{"formula": "Ga2AlPAs2", "sg": "Pm", "xc": "GGA-PBE", "remark": "without LO-TO splitting", "highest Γ-point phonon frequency [cm^-1]": 401}
{"formula": "Al3BN4", "sg": "Pm", "case": "at 8 GPa", "xc": "revPBE", "theoretical band-gap energy [eV]": 4.5}
{"formula": "Ga4ZnCdO8", "sg": "No. 216", "case": "+1.2% [110] uniaxial strain", "xc": "GFN1-xTB (tight binding)", "average volume per atom [Å³/atom]": 12}
{"formula": "PbCaZrNbO6", "sg": "F-43m", "xc": "r²SCAN", "mean density of states in a window of roughly ±0.2 eV centred on EF [states/eV per atom]": 0.334}
{"formula": "LiPdAl2", "sg": "Fm-3m", "case": "at 5 GPa", "experimental value": "LiPdAl2 (Fm-3m) at ambient pressure: volume 13.81 Å³/atom (diffraction)", "xc": "r²SCAN", "average volume per atom [Å³/atom]": 13}
{"formula": "scheelite-type WBaO4", "xc": "GGA-PBE", "theoretical band-gap energy [eV]": 4.7}
{"formula": "Gd2CuO4", "sg": "I4/mmm", "case": "-1.5% uniaxial strain along [110]", "experimental value": "unstrained Gd2CuO4 (tetragonal, I4/mmm): a = 3.89, c = 11.85 Å", "xc": "GGA-PBEsol", "cell length a [angstrom]": 3.837, "unit cell dimension c [angstrom]": 11.82, "crystallographic density Dx [g/cm^3]": 8.438, "average distance from each atom to its closest neighbor [angstrom]": 2.111, "min. Gd–1NN distance [angstrom]": 2.255, "maximum first-shell Gd–neighbour separation r_max [angstrom]": 2.255}
{"formula": "Hg7S5Se2", "sg": "No. 160", "xc": "Stillinger-Weber (force field)", "average volume per atom [Å³/atom]": 26}
{"formula": "SbFeO3", "sg": "No. 161", "xc": "r²SCAN", "largest local magnetic moment (spin contribution) [Bohr magnetons]": 4.010}
{"formula": "Ag3VO4", "sg": "C2/c", "case": "-0.75% biaxial strain in the (001) plane", "xc": "GGA-PBEsol", "reciprocal of the direction-averaged inverse hole effective mass [m0]": 1.092, "energy relative to the unstrained structure [meV per atom]": 0.264, "average in-plane stress (σxx + σyy)/2 (tensile > 0) [GPa]": -0.412}
{"formula": "NaGaBr4", "sg": "Cmcm", "xc": "PBEsol+D3(BJ)", "remark": "doubtful: it includes the strain energy of another functional's geometry", "formation enthalpy [eV atom⁻¹]": -1.3}
{"formula": "CoFe3Cs4F12", "sg": "No. 166", "xc": "r²SCAN", "largest local magnetic moment (spin contribution) [Bohr magnetons]": 3.770}
{"formula": "WTeMo2O12", "sg": "No. 107", "case": "biaxial ε∥ = +3%, (001) plane", "xc": "GGA-PBE", "remark": "doubtful", "reciprocal of the direction-averaged inverse hole effective mass [m0]": 1.685}
{"formula": "SnCdMgGeO6", "sg": "No. 146", "case": "+2% [1-100] uniaxial strain", "xc": "HSE06@PBE", "theoretical minimum direct band gap [eV]": 3.147}
{"formula": "Ge2Si9C", "sg": "P3m1", "case": "+0.8% biaxial strain in the (0001) plane", "xc": "SevenNet-0 (machine-learned potential)", "average volume per atom [Å³/atom]": 19}
{"formula": "Zn2AsI", "sg": "No. 160", "xc": "GGA-PBEsol", "remark": "doubtful: the gap is so narrow that the bands may be inverted", "reciprocal of the direction-averaged inverse hole effective mass [m0]": 0.119}